When the Te(Br) defect in a sheet of ordered ScOCl0.5Br0.5 (1 of 4 replaced) is calculated with BLYP (remark: doubtful), the work function φ is 6.08 eV.
We ran HSE06 hybrid DFT on a TaCo3(0001) slab (space group P63/mmc, #194) (film thickness 8.2 Å) (remark: doubtful: it includes the strain energy of another functional's geometry) and found that its E_surf is 0.85 J/m2.
When a VO(11-20) slab (space group R-3m, #166) (film thickness 5.3 Å) is calculated with r2SCAN meta-GGA (remark: doubtful), the E_surf is 0.53 J/m2.
We ran r2SCAN meta-GGA on a Zr3Ti2Ag(110) slab (space group P4/mmm, #123) (film thickness 4.3 Å) and found that its computed energy gap is 0.00 eV.
We ran r2SCAN meta-GGA on a Sr2CaGa2Ge2(010) slab (space group Immm, #71) (film thickness 4.6 Å) and found that its electronic DOS in a window of about ±0.2 eV centered on the Fermi energy is 0.821 states/eV per atom.
When NbVO5 (space group Pmn21, #31) is calculated with DFT (PBEsol) (remark: doubtful: it includes the strain energy of another functional's geometry), the E_mix (ref. V2O5 and Nb2O5, both Pmmn) is 20.93 meV/atom.
We ran DFT (PBEsol) on the (001) surface of monoclinic NaSbS2 (space group C2/c) (5.7 Å film) and found that its computed Eg (direct) is 0.848 eV. In the lab, NaSbS2 (alloy, Fm-3m) shows a smallest direct gap of 2.0 eV (film, optical absorption).
When a Hf4Se(100) slab (space group I-42d, #122) (film thickness 12.4 Å) is calculated with HSE06 hybrid DFT, the electronic DOS in a window of about ±0.2 eV centered on the Fermi energy is 0.454 states/eV per atom.
We ran DFT-LDA on Ti3AlP (space group Cmcm, #63) and found that its electronic DOS in a window of about ±0.4 eV centered on the Fermi energy is 0.872 states/eV per atom.
We ran DFT (PBEsol) on YCu2O4 (space group C2/c, #15) (remark: doubtful: it relaxed to a cell whose proportions differ from the given one's by over 8%) and found that its electronic DOS in a window of about ±0.4 eV centered on the Fermi energy is 0.391 states/eV per atom, its spin polarisation in the vicinity of the Fermi level is 24.93 % and its largest atomic spin magnetic moment is 0.246 μ_B.
When the (001) surface of CaCrO3 (space group Pnma) (7.8 Å film) is calculated with vdW-DF-C09 (remark: not the ground state), the work function φ is 4.64 eV.
When a ScHfP2(11-20) slab (space group R-3m, #166) (film thickness 12.9 Å) is calculated with HSE06 hybrid DFT, the computed energy gap is 0.00 eV.